Simulation summary

In2SbP (P-4m2, tetragonal) / r2SCAN+D3(BJ)-ATM / elastic tensor component C44 33.47 GPa / Poisson's ratio from the Hill-averaged bulk and shear moduli 0.293 / estimated Vickers hardness (empirical correlation) 4.061 GPa / polycrystalline P-wave velocity 4.155 km s⁻¹ / transverse wave speed c_T in a polycrystalline solid 2.249 km s⁻¹ / Debye temperature (elastic) 240.9 K
Hg6S5Te (P3m1) / PET-OMat-S (machine-learned potential) / elastic tensor component C44 13.24 GPa
CdHgSe2 (P3m1, trigonal), constrained to the CdHgS2 lattice / Stillinger-Weber (force field) / elastic tensor component C44 23.83 GPa / Poisson's ratio from the Hill-averaged bulk and shear moduli 0.337 / polycrystalline P-wave velocity 3.701 km s⁻¹ / transverse wave speed c_T in a polycrystalline solid 1.836 km s⁻¹ / Debye temperature (elastic) 209.8 K
bcc wolfram / LDA / elastic tensor component C44 145.4 GPa / Poisson's ratio from the Hill-averaged bulk and shear moduli 0.303 / polycrystalline P-wave velocity 5.286 km s⁻¹ / transverse wave speed c_T in a polycrystalline solid 2.811 km s⁻¹ / Debye temperature (elastic) 375.9 K; vs lab value: C44 161 GPa (bcc, single crystal, 298 K), Poisson's ratio 0.29 (wire), longitudinal speed of sound 5.22 km/s (polycrystal, 295 K), transverse speed of sound 2.9092 km/s, Debye temperature 400 K (compiled low-temperature limit)